| formula | symmetry | expt. | theory | result |
|---|---|---|---|---|
| BiRh2Te3 | Pm | - | r²SCAN | volume 24 Å³/atom |
| Rh2Se3 | R-3, rhombohedral | - | r2SCAN+rVV10 | calculated E_gap 0.0 eV |
| γ-Si3N4 | Fd-3m | band gap 4.8 eV (cubic spinel, powder, soft X-ray absorption and emission spectroscopy) | r²SCAN | calculated E_gap 4.0 eV |
| RbTaO3 (rubidium tantalate) | R3m, rhombohedral | - | r²SCAN | E_f -2.8 eV per atom |